First-principles data

According to DFT-PBEsol, orthorhombic Y2Te3 [Fddd, orthorhombic] has a volume of 33 Å3/atom. According to PBE0, triclinic SnPbSi8Ge8C2 [P1, triclinic] has a volume of 20 Å3/atom. According to DFT-PBEsol, monoclinic Co4Pt4NiRh5 [Pm, monoclinic] has a volume of 13 Å3/atom. At the DFT-PBEsol level, Zr3AlC [Cmcm] shows a volume of 18 Å3/atom. According to DFT-r2SCAN, tetragonal Co3Ga2Al [P4/mmm, tetragonal] has a volume of 11 Å3/atom. According to DFT-PBEsol, monoclinic Sr2HfSe4 [P21/m, monoclinic] has a volume of 29 Å3/atom. According to r2SCAN+SOC, cubic Sc3Ga [Pm-3m, cubic] has a volume of 21 Å3/atom. According to SevenNet-l3i5 (machine-learned potential), AgAu5In4Sb4 [P-1] has a volume of 25 Å3/atom. At the DFT-r2SCAN level, cubic VMnAl2 [F-43m, cubic] shows a volume of 13 Å3/atom. According to DFT-HSE06, tetragonal AgCuGa2Se4 [I-4, tetragonal] has a volume of 24 Å3/atom. According to DFT-PBEsol, orthorhombic Sr2Ca2SiGe [Imma, orthorhombic] has a volume of 30 Å3/atom. According to DFT-r2SCAN, tetragonal Zr4In2AlGa [P4/mmm, tetragonal] has a volume of 20 Å3/atom. At the DFT-r2SCAN level, monoclinic Mg2HgZnSe2S2 [C2, monoclinic] shows a volume of 24 Å3/atom. At the DFT-r2SCAN level, orthorhombic LiAgCuTaTe4 [P222, orthorhombic] shows a volume of 32 Å3/atom. According to DFT-r2SCAN, hexagonal Rh2Zn4GeSi [P-6m2, hexagonal] has a volume of 15 Å3/atom. According to PET-MAD-S 1.6 (machine-learned potential), monoclinic Nb5W [C2/m, monoclinic] has a volume of 18 Å3/atom. At the DFT-PBEsol level, orthorhombic Ti3Ir2NiGa2Si [Amm2, orthorhombic] shows a volume of 14 Å3/atom. At the DFT-PBEsol level, gray tin (Sn) shows a volume of 35 Å3/atom. In experiments on it, the volume is 34.19 Å³/atom (diffraction). At the DFT-PBEsol level, monoclinic NiPt7Al4 [Pm, monoclinic] shows a volume of 14 Å3/atom. At the DFT-r2SCAN level, orthorhombic perovskite LaVO3 (remark: not the ground state) shows a volume of 12 Å3/atom. Experiment gives it a volume of 12.11 Å³/atom (diffraction). According to DFT-r2SCAN, cubic Ca3SiO [Pm-3m, cubic] has a volume of 21 Å3/atom. Experimentally, Ca3SiO (Pnma) has a volume of 20.98 Å³/atom (diffraction). At the PET-MAD-S 1.6 (machine-learned potential) level, tetragonal Sc3TiIr4 [P4/mmm, tetragonal] shows a volume of 16 Å3/atom. According to r2SCAN+rVV10, monoclinic Nb2CoSi2 [C2/m, monoclinic] has a volume of 14 Å3/atom. According to DFT-PBEsol, tetragonal AgInGeO4 [I-4, tetragonal] has a volume of 16 Å3/atom. At the DFT-r2SCAN level, hexagonal VMoSi [P-62m, hexagonal] shows a volume of 14 Å3/atom. At the PET-OMat-S (machine-learned potential) level, tetragonal GeBi2Te4 [I-4m2, tetragonal] shows a volume of 34 Å3/atom. Experiment gives GeBi2Te4 (R-3m) a volume of 29.61 Å³/atom (diffraction). At the DFT-PBEsol level, orthorhombic K2PdH3Br [Amm2, orthorhombic] shows a volume of 18 Å3/atom. At the DFT-HSE06 level, rhombohedral NaSr3PbB3N6 [R-3m, rhombohedral] shows a volume of 15 Å3/atom. According to EAM (force field), CuAl6 [C2/m] has a volume of 16 Å3/atom. According to r2SCAN+D3(BJ), monoclinic HfSnPtS2Se4 [Cm, monoclinic] has a volume of 23 Å3/atom. At the r2SCAN+D3(BJ)-ATM+SOC level, tetragonal In2GeTe [I-42d, tetragonal] shows a volume of 32 Å3/atom. According to DFT-PBEsol, CaZn2Si2 [I4/mmm] has a volume of 18 Å3/atom.